Computed values

We ran LDA on tetragonal CoPd3(110) (P4/mmm, tetragonal) (7.6 Å slab) and found that its net magnetic moment is 0.7 μB/atom.

When hexagonal Co2Pd(10-10) (P-62m, hexagonal) (15.5 Å slab) is calculated with HSE06 (remark: doubtful: the cells may be in different spin or electronic states, so their differences needn't come from the stated change), the net magnetic moment is 1.5 μB/atom.

When tetragonal PrCu2Si2(100) (I4/mmm, tetragonal) (4.0 Å slab) is calculated with rVV10+U, the net magnetic moment is 0.4 μB/atom.

When Fe5Co4Ni (alloy, Im-3m) is measured, the saturation moment per atom is 2.126 μB (300 K, VSM saturation at room temperature). When Fe5Co4Ni (P4/m) is calculated with HSEsol, the net magnetic moment is 2.4 μB/atom.

When KCrO2 (P63/mmc) is calculated with HSEsol (remark: not the ground state), the net magnetic moment is 0.8 μB/atom.

We ran HSE12 on monoclinic HfVW2O10 (Cm, monoclinic) and found that its net magnetic moment is 0.1 μB/atom.

When Rh3Co4 (R-3m) is calculated with GAM, the net magnetic moment is 1.4 μB/atom.

Measurements on MnCo2Si (Fm-3m) find a saturation moment per atom of 1.195 μB (single crystal, 5 K, SQUID magnetometry). When Heusler MnCo2Si (Fm-3m, cubic) is calculated with BEEF-vdW, the net magnetic moment is 1.2 μB/atom.

We ran PBEsol on tetragonal Pd5Ni2(100) (I4/mmm, tetragonal) (5.4 Å slab) (remark: doubtful: the cells may differ in a second way, such as a distortion that only some of them made, so their differences needn't come from the stated change) and found that its net magnetic moment is 0.4 μB/atom.

We ran r2SCAN on tetragonal iron diindium tetrasulfide (FeIn2S4) (I-42m, tetragonal) and found that its net magnetic moment is 0.6 μB/atom.

When a free-standing 2D crystal of monoclinic Nb3ReSe8 (Cm, monoclinic) (number of layers: 2) is calculated with r2SCAN, the net magnetic moment is 0.1 μB/atom.

We ran PBEsol on cubic CmO2(111) (Fm-3m, cubic) (9.3 Å slab) and found that its net magnetic moment is 2.0 μB/atom.